First-principles data

According to revTPSS, ordered Zr$_{0.5}$Ti$_{0.5}$O$_2$ (space group P$\bar{4}$m2, no. 115) (at p = 8 GPa) has a cell volume per atom of 10.2 Å³ per atom.

At the vdW-DF2 level, KScZr2O6 (space group Pmm2) (at 12 GPa) shows a cell volume per atom of 13.7 Å³ per atom.

As measured, unstrained In2S3 (I41/amd) has a volume of 23.49 Å³/atom (293 K, diffraction). According to MACE-MPA-0+D3(BJ) (machine-learned potential), In2S3 (space group I41/amd) (-1.5% biaxial strain in the (001) plane) has a cell volume per atom of 23.4 Å³ per atom.

At the PET-OMat-S (machine-learned potential) level, Mg$_5$Co$_9$P$_7$ (space group P$\bar{6}$, no. 174) (uniaxial strain ε = -1% along [0001]) shows an energy relative to the unstrained structure of 0.554 meV/atom and a uniaxial stress (tension positive) of -1.357 GPa.

According to PBEsol, ordered Sn$_{0.5}$Ge$_{0.5}$Se$_{0.5}$Te$_{0.5}$ (space group Pmm2, no. 25) (-0.75% isotropic strain within the (001) plane) has a softest optical mode frequency at q = 0 (negative if unstable) of 38.95 1/cm.

According to PET-OMAD-S (machine-learned potential), Sr$_2$ScTaO$_6$ (space group P4/mmm, no. 123) has a B$_0$ of 157 GPa.

At the PBE level, a nanosheet of In$_6$TeS$_2$Se$_3$ (isotropic in-plane strain of +2.4%) (remark: doubtful) shows an electron affinity χ of 4.68 eV.

At the PBE+D3(BJ) level, ZrSnSe$_4$ (space group P2/m, no. 10) shows a computed band gap of 0.00 eV.

At the PBE0@PBE level, HfSnO$_4$ (space group Cmmm, no. 65) (uniaxial strain ε = -0.5% along [001]) shows a computed band gap of 4.67 eV.

According to MACE-MPA-0 (machine-learned potential), GaBNP (space group P3m1) has a cell volume per atom of 12.2 Å³ per atom.

According to PBE, LaPb$_2$TaO$_6$ (space group R3, no. 146) (R3-type order, 59% pairs of dissimilar atoms) has a cell volume per atom of 16.0 Å³ per atom.

In experiments on ZnS (P63mc), a = 3.82, c = 6.25 Å (wurtzite) and the density is 4.09 g/cm³ (wurtzite 2H, X-ray density). At the PBE level, wurtzite zinc monosulfide (space group P6$_3$mc, no. 186) shows a lattice parameter a of 3.846 angstrom, a c-axis lattice parameter of 6.307 angstrom, a calculated density of 4.005 g/cm^3, a ⟨d$_{NN}$⟩ of 2.357 angstrom, a shortest Zn–neighbor distance in the first coordination shell of 2.357 angstrom and a maximum first-shell bond length around zinc of 2.362 angstrom.

According to PBE0, ordered Sn$_{0.5}$Si$_{0.5}$O$_2$ (space group Cmmm, no. 65) has a computed E$_g$ (direct) of 4.777 eV.

According to PBE+D3(BJ), ZrVS$_4$ (space group P$\bar{3}$m1, no. 164) (+1% isotropic strain within the (0001) plane) has a lattice parameter a of 3.482 angstrom, a c-axis lattice parameter of 11.05 angstrom, a calculated density of 3.869 g/cm^3, a ⟨d$_{NN}$⟩ of 2.468 angstrom, a shortest Zr–neighbor distance in the first coordination shell of 2.528 angstrom and a maximum first-shell bond length around zirconium of 2.528 angstrom.

At the PBEsol level, Fe$_3$Co$_2$ (space group I4/mmm, no. 139) shows a cell volume per atom of 11.0 Å³ per atom.

At the PBE level, rutile-type tantalum(IV) oxide shows an electronic density of states at the Fermi level N(E$_F$) of 0.414 states/eV per atom and a ΔE (vs. I41/a phase) of 26.19 meV/atom.

At the TASK level, β-SrCN2 (space group R-3m) shows a computed band gap of 5.81 eV.

According to LDA, FeCoPt$_2$B$_4$ (space group Pm, no. 6) has a cell volume per atom of 9.1 Å³ per atom.

At the PBEsol level, MgGeO3 (space group C2/m) shows a shortest Ge–neighbor distance in the first coordination shell of 1.738 angstrom and a maximum first-shell bond length around germanium of 1.738 angstrom.

At the MACE-MPA-0 (machine-learned potential) level, Pd2NiSi6 (space group Immm) shows a B$_0$ of 142 GPa.

At the r2SCAN level, PtPdNi$_2$Si$_4$ (space group Pm, no. 6) shows a near-Fermi-level density of states (DOS, window half-width ≈ 0.2 eV) of 0.309 states/eV per atom.

According to HSE06@PBE, Ge$_2$As$_2$Te$_5$ (space group P$\bar{3}$m1, no. 164) (+1.5% [11$\bar{2}$0] uniaxial strain, lateral dimensions fixed) (remark: doubtful: the step to a band edge, which was taken from another method's bands, may not hold here) has a computed E$_g$ (direct) of 0.629 eV.

At the r2SCAN level, GeSi$_2$N$_4$ (space group R3m, no. 160) (at p = 4 GPa) shows a (V − V$_0$)/V$_0$ of -1.306 %.

According to PET-OMat-S (machine-learned potential), ordered Sn$_{0.1}$Si$_{0.4}$Ge$_{0.5}$ (space group Cm, no. 8) (+1.2% isotropic strain within the (010) plane) has a cell volume per atom of 23.7 Å³ per atom.

According to PET-OMat-S (machine-learned potential), Ni$_{20}$B$_6$Sn$_3$ (space group Fm$\bar{3}$m, no. 225) (uniaxial strain ε = +3% along [111]) has an energy relative to the unstrained structure of 5.595 meV/atom and a uniaxial stress (tension positive) of 5.569 GPa.

According to r2SCAN, a nanosheet of SnSSe has a hole effective mass (harmonic mean over directions) of 0.508 m₀.

In the lab, Mn3SnN (perovskite, Pm-3m) shows a saturation moment per atom of 0.396 μB (ferromagnetic, per Mn atom). According to PBE+U, Mn$_3$SnN (space group P$\bar{4}$m2, no. 115) has a magnetic moment of 0.00 μB/atom.

At the PBEsol level, InGaAl2N4 (space group Cm) (-2% biaxial strain in the (001) plane) shows a lattice parameter a of 11.66 angstrom, a b-axis length of 3.159 angstrom, a c-axis lattice parameter of 5.640 angstrom, a calculated density of 5.272 g/cm^3, a ⟨d$_{NN}$⟩ of 1.912 angstrom and a shortest Al–neighbor distance in the first coordination shell of 1.854 angstrom.

At the BLYP level, IrMn (space group Pm-3m) shows a magnetic moment of 1.96 μB/atom.

According to PBEsol, Cs$_2$Se$_3$ (space group Cmc2$_1$, no. 36) (fixed Cs$_2$Te$_3$ cell) has a ⟨d$_{NN}$⟩ of 2.873 angstrom and a mean first-shell distance at the Se site of 2.388 angstrom.

At the PBE level, Ba2NdIn (space group Fm-3m, no. 225) (on the lattice of Sr2NdIn) shows a ⟨d$_{NN}$⟩ of 3.666 angstrom and a ⟨d⟩ from the Ba site to its 8 NNs of 3.666 angstrom.

Experiment gives Zr2CIn (P63/mmc) a bulk modulus of 127 GPa (211 MAX phase, hexagonal, powder, high-pressure XRD in DAC). According to SevenNet-0 (machine-learned potential), Zr$_2$CIn MAX phase (space group P6$_3$/mmc, no. 194) has a B$_0$ of 120 GPa.